Benchmark for C5H13Cl3N2Zn (P21)

### Volume
| source | value | notes |
|---|---|---|
| PET-MAD-S 1.6+D3(BJ) (machine-learned potential) | 10.77 Å³/atom | calculated |
| HSE06+D3 | 10.84 Å³/atom | calculated |
| r2SCAN+D3(BJ) | 10.67 Å³/atom | calculated |
| r2SCAN+rVV10 | 10.6 Å³/atom | calculated |
| SevenNet-0+D3(BJ) (machine-learned potential) | 10.38 Å³/atom | calculated |
| rVV10 | 10.71 Å³/atom | calculated |
| experiment | 11.21 Å³/atom | 293 K, diffraction |